Computed values

strontium monotelluride (SrTe) [P63/mmc] by PBEsol on HSE06 bands + SOC -> isotropically averaged electron mobility μe at 300 K 50.70 cm2/V·s, basal-plane component of the electron mobility tensor at 300 K 55.86 cm2/V·s, μn (∥ c, T = 300 K) 40.38 cm2/V·s, directionally averaged hole mobility at 300 K 60.86 cm2/V·s, μh,ab (300 K) 69.88 cm2/V·s, 300 K hole mobility along the crystallographic c axis 42.82 cm2/V·s
In7As6Sb [R3m] by GGA-PBEsol (remark: without LO-TO splitting) -> maximum zone-center phonon frequency (no LO-TO splitting) 220 cm-1
CuAu-ordered CuInS2 [P-4m2], +1% biaxial strain in the (001) plane, other dimensions held by HSE -> computed lowest direct bandgap 1.141 eV, strain energy 2.019 meV per atom, ⟨σ∥⟩ (tension positive) 1.470 GPa [experimental value: unstrained CuInS2 (chalcopyrite, I-42d): band gap 1.53 eV (single crystal, 300 K, spectroscopic ellipsometry)]
LiSrCuClF5 [P1] by GGA-PBEsol -> maximum zone-centre vibrational frequency of the computational cell 461.3 cm-1, largest atomic spin magnetic moment 1.048 μB, enthalpy of mixing ΔH_mix from the P312 end members LiSrCuF6 and LiSrCuCl6 3.051 meV per atom
AuAg2SbTe4 [I-42m] by PET-OMAD-S (machine-learned potential) (remark: without LO-TO splitting) -> maximum zone-center phonon frequency (no LO-TO splitting) 162 cm-1
barium osmium ruthenium oxide BaOsRuO6 [P312] by LAK -> computed energy band gap 0.00 eV
magnesium copper sulfide MgCu2S2 [R-3m], on the lattice of MgCu2Se2 by GGA-PBEsol -> computed energy band gap 0.15 eV
CoCs2Cl5F [I4mm] by r²SCAN (remark: doubtful: the cells may be in different spin or electronic states, so their differences needn't come from the stated change) -> maximum zone-centre vibrational frequency of the computational cell 552.6 cm-1
copper titanium telluride Cu4TiTe4 [I-42m] by HISS -> ΘD (elastic) 235.6 K
cadmium orthogermanate (Cd2GeO4) [C2/m] by DFT-LDA -> computed energy band gap 0.58 eV [experimental value: Cd2GeO4 (amorphous): optical gap 3.4 eV]
barium calcium mercury antimonide BaCaHgSb2 [Cmc21] by GGA-PBEsol -> lowest q = 0 optical phonon frequency ν_opt (minus sign if imaginary) 36.66 cm-1
Mg-Y-Au-Ga compound MgYAuGa [F-43m], +1% uniaxial strain along [110] by HSE -> lowest q = 0 optical phonon frequency ν_opt (minus sign if imaginary) 80.39 cm-1
magnesium lead sulfide Mg2Pb3S5 [R-3m], -2% uniaxial strain along [1-100] by r²SCAN -> strain energy 2.065 meV per atom, σ_uniaxial (tensile > 0) -1.445 GPa
tin platinum oxide SnPtO4 [Cmmm] by GGA-PBEsol (remark: without LO-TO splitting) -> maximum zone-center phonon frequency (no LO-TO splitting) 769 cm-1
zinc carbodiimide (ZnCN2) [I-42d], -1% uniaxial strain along [110] by GGA-PBEsol (remark: without LO-TO splitting) -> maximum zone-center phonon frequency (no LO-TO splitting) 2092 cm-1
BaTeSe2 [P4mm], -1% biaxial strain in the (001) plane by r²SCAN -> computed energy band gap 0.00 eV